| Compound | Space group | System | Functional | Remark | Result | measured |
|---|---|---|---|---|---|---|
| BaCaZr2O6 | Fm-3m | - | PBEsol+U | - | cell volume per atom 14.2 Å³ per atom | - |
| rhombohedral MoS2 | - | - | LDA | - | calculated minimum direct band gap 1.782 eV | - |
| Li2CuTeS3I | Cm | under biaxial strain of -1% in the (010) plane | GLLB-SC | - | reciprocal of the direction-averaged inverse hole effective mass 0.642 m_0 | - |
| CoCu | Cmmm | - | PBEsol | - | average DOS within approximately ±0.2 eV of the Fermi level 1.008 states/eV per atom; average Fermi velocity 3.162 10⁵ m/s; spin polarization ratio near the Fermi energy -66.50 %; largest local magnetic moment (spin contribution) 1.550 μ_B | - |
| SnSiO4 | P21/c | +2.4% biaxial strain in the (001) plane, other dimensions held | PBEsol | - | electron band mass 0.26 m_0 | - |
| SnSiGe2 | I-42d | - | GFN1-xTB (tight binding) | without LO-TO splitting | highest-frequency Γ mode without LO–TO splitting 355 1/cm | - |
| Sr2HfZrO6 | I4/m | under biaxial strain of -1.5% in the (001) plane | CHGNet 0.3.0 (machine-learned potential) | - | ΔE vs. the undeformed cell 4.865 meV per atom; average of the two in-plane principal stresses (tension taken as positive) -3.887 GPa | - |
| Nb4AsP3 | C2 | under biaxial strain of -1% in the (010) plane | PET-MAD-S 1.6 (machine-learned potential) | - | cell volume per atom 16.2 Å³ per atom | - |
| LiBiF6 | R-3 | - | PBEsol | - | G_H 15.58 GPa; Young's modulus (Voigt–Reuss–Hill average) 35.29 GPa; second-order elastic constant C11 30.61 GPa; second-order elastic constant C12 -1.96 GPa; second-order elastic constant C13 13.39 GPa | - |
| MgCdZn2Si2O8 | C2 | - | PBEsol | - | electron band mass 0.34 m_0 | - |
| Ce | Fm-3m | starting from cubic close packing | PBEsol | - | cell volume per atom 24.1 Å³ per atom | Ce (P63/mmc): volume = 34.38 Å³/atom (diffraction) |
| pyrite-type TiO2 | Pa-3 | at 8 GPa | optB88-vdW | - | calculated minimum direct band gap 1.754 eV | TiO2 (anatase, I41/amd) at ambient pressure: smallest direct gap = 3.5 eV |